Na2Pd(NO2)4 (Pna21): theory against experiment

### Volume
| source | value | notes |
|---|---|---|
| r2SCAN | 13.08 Å³/atom | calculated |
| measured | 13.28 Å³/atom | diffraction |